LiZnP (F-43m, No. 216)
functional: GGA-PBEsol
ρ_calc: 3.756 g/cm³
nearest-neighbor distance averaged over all atoms: 2.457 Å
lattice constant a: 5.674 Å
mean bond length between the P site and its 8 nearest neighbours: 2.457 Å
experiment: a = 5.76 Å (filled zincblende)

MgSn (P-6m2, No. 187), on the lattice of InSn
functional: r²SCAN
DOS near EF (about ±0.2 eV): 0.467 states/eV per atom
free-carrier plasma energy averaged over all directions: 9.423 eV
basal-plane Drude plasma energy ħω_p: 9.280 eV
ωp ∥ c: 9.704 eV
(ρλ)_avg over directions: 8.081 10⁻¹⁶ Ω m²
in-plane ρλ product: 8.529 10⁻¹⁶ Ω m²

Cs2PuCl6 (P-3m1, No. 164), +0.8% biaxial strain in the (11-20) plane
functional: LDA+U
maximum spin magnetic moment on a single atom: 4.002 μ_B

GeO2 (Ima2, No. 46)
functional: r²SCAN
unit-cell parameter c: 5.085 Å
ρ_calc: 3.014 g/cm³
experiment: GeO2 (phase not stated): density = 4.25 g/cm³

Na3ClF2 (P-3m1, No. 164)
functional: GGA-PBEsol
εs: 6.2

TiAl4 (R-3m, No. 166)
functional: MACE-MPA-0 (machine-learned potential)
enthalpy of formation: -0.11 eV/atom

Tl3NbS4 (I-43m, No. 217)
functional: HSE
calculated minimum vertical band gap: 3.277 eV
experiment: optical gap = 2.5 eV (optical transmittance edge)

Zr3AlC (Pm-3m, No. 221), on the lattice of Ti3AlC
functional: HSEsol
calculated electronic band gap: 0.00 eV

CsRbSn2O3 (R-3m, No. 166), at 1.5 GPa
functional: r²SCAN
lattice constant a: 6.073 Å
unit-cell parameter c: 15.58 Å
ρ_calc: 5.043 g/cm³
nearest-neighbor distance averaged over all atoms: 2.341 Å
d_min(Cs–first shell): 3.134 Å
longest Cs–X distance (X = first-shell neighbor): 3.134 Å

Al2B3N5 (Imm2)
functional: r2SCANh
calculated electronic band gap: 4.47 eV

Mg6Ga3Si2Ge (C2, No. 5), -1.6% biaxial strain in the (001) plane
functional: r²SCAN
DOS near EF (about ±0.4 eV): 0.177 states/eV per atom
E_strain: 4.667 meV/atom
mean in-plane stress (negative in compression): -2.443 GPa

ordered AlAs0.6Sb0.4 (Imm2, No. 44)
functional: GGA-PBEsol
enthalpy of formation: -0.28 eV/atom

Ca2V2O7 (C2/m, No. 12)
functional: TASK
calculated electronic band gap: 4.02 eV
experiment: Ca2V2O7 (P-1): band gap = 2.67 eV (powder, UV-visible absorption edge)

SrZnInAl2 (Imm2, No. 44)
functional: HSE
calculated electronic band gap: 0.00 eV

SrMgPd2 (R-3m, No. 166)
functional: HSE
calculated electronic band gap: 0.00 eV

ordered Cd0.75Zn0.25S0.25Te0.75 (R3m, No. 160)
functional: GGA-PBEsol
C33: 80.83 GPa
C44: 13.94 GPa
Poisson's ratio (Voigt–Reuss–Hill average): 0.344
longitudinal sound velocity vl (polycrystalline): 3.496 km/s
transverse acoustic velocity vT in polycrystalline form: 1.704 km/s
elastic-constant Debye temperature TD: 183.3 K

K2MgH4 (I4/mmm, No. 139)
functional: PET-OMat-S+D3(BJ) (machine-learned potential)
mean atomic volume: 15.0 Å^3/atom
experiment: volume = 15.82 Å³/atom (diffraction)

Ag4Al (C2/m, No. 12)
functional: r²SCAN
electron-phonon coupling constant λ: 0.333
300 K electron mean free path: 17.63 nm

BaSbSi (P-6m2, No. 187)
functional: r²SCAN
in-plane ρλ product: 14.80 10⁻¹⁶ Ω m²
c-axis resistivity–mean free path product: 33.50 10⁻¹⁶ Ω m²

Mg3ZnSe4 (Amm2), +2% biaxial strain in the (010) plane, other dimensions held
functional: GGA-PBEsol
E_strain: 7.032 meV/atom
mean in-plane stress (negative in compression): 2.053 GPa

Rb2LiIrI6 (P-3m1), at 2 GPa
functional: HSE
mean atomic volume: 34.5 Å^3/atom

Sc2CS (R-3m, No. 166), on the lattice of Sc2NS
functional: GGA-PBEsol
room-temperature resistivity: 23.5 micro-ohm cm

rock-salt SrO (Fm-3m, No. 225), +1.5% uniaxial strain along [001]
functional: SCAN
E_strain: 1.765 meV/atom
longitudinal stress in uniaxial tension (+) or compression (−): 2.282 GPa

LiFeF4 (Cmmm, No. 65)
functional: MACE-MPA-0 (machine-learned potential)
Voigt–Reuss–Hill shear modulus: 26.04 GPa
Hill-averaged Young's modulus: 62.85 GPa
Poisson's ratio (Voigt–Reuss–Hill average): 0.207
longitudinal sound velocity vl (polycrystalline): 4.711 km/s
transverse acoustic velocity vT in polycrystalline form: 2.864 km/s
elastic-constant Debye temperature TD: 410.3 K

ordered Mg0.5Zn0.5S (I-42d, No. 122), +3% uniaxial strain along [110], other dimensions held
functional: HSE
lowest q = 0 optical phonon frequency ν_opt (minus sign if imaginary): 105.2 cm-1

AsP (P-3m1), at 2 GPa
functional: r2SCAN+D3(BJ)
DOS near EF (about ±0.2 eV): 0.147 states/eV per atom
⟨vF⟩: 7.044 10⁵ m/s

Cu2AlGaTe4 (I-4)
functional: HSE
lowest q = 0 optical phonon frequency ν_opt (minus sign if imaginary): 58.07 cm-1

BaCu2HfS4 (I222, No. 23)
functional: GGA-PBEsol
electron band mass: 0.52 m_0

Al4NPAs2 (Pm, No. 6)
functional: rSCAN
remark: doubtful: the gap is so narrow that the bands may be crossed or inverted
calculated minimum vertical band gap: 0.144 eV

HfTiMoPd (P4mm, No. 99)
functional: GGA-PBEsol
elastic-constant Debye temperature TD: 309.7 K

ordered Sr0.5Ca0.5O (I41/amd, No. 141)
functional: revTPSS
enthalpy of formation: -2.86 eV/atom

RuNiMgGa (F-43m, No. 216), on the lattice of RuNiZnGa
functional: HSE
DOS near EF (about ±0.2 eV): 0.272 states/eV per atom
near-EF spin polarization: -7.63 %
maximum spin magnetic moment on a single atom: 0.155 μ_B